Computed values

Calculations on cubic NbCoCu4 (space group F-43m) with MACE-MPA-0 (machine-learned potential) yield a cell volume per atom of 12.7 Å^3/atom. With r2SCAN, we obtain for tetragonal Pt6AgAuZn4 (space group I4/mmm) a cell volume per atom of 14.9 Å^3/atom. With r2SCAN, we obtain for La4LuZr3Bi2Sb2 (space group C2) a cell volume per atom of 29.4 Å^3/atom. With SevenNet-l3i5 (machine-learned potential), we obtain for orthorhombic Nb3Co4Ge4 (space group Immm) a cell volume per atom of 14.1 Å^3/atom. Calculations on monoclinic SnWSe4 (space group P2/m) with rev-vdW-DF2 yield a cell volume per atom of 24.0 Å^3/atom. Calculations on Ni2Rh2Al5Si3 (space group Fmm2) with PBEsol yield a cell volume per atom of 14.8 Å^3/atom. When S (Fddd) at ambient pressure is measured, the volume is 25.76 Å³/atom (298 K, diffraction). Calculations on tetragonal S (space group I4/mmm) (at 3 GPa) with rVV10 yield a cell volume per atom of 20.9 Å^3/atom. In experiments on C2H6Cl5TaTe (Cmc21) at ambient pressure, the volume is 17.25 Å³/atom (100 K, diffraction). With HSE06+D3(BJ), we obtain for orthorhombic C2H6Cl5TaTe (space group Cmc2_1) (at 3 GPa) a cell volume per atom of 14.8 Å^3/atom.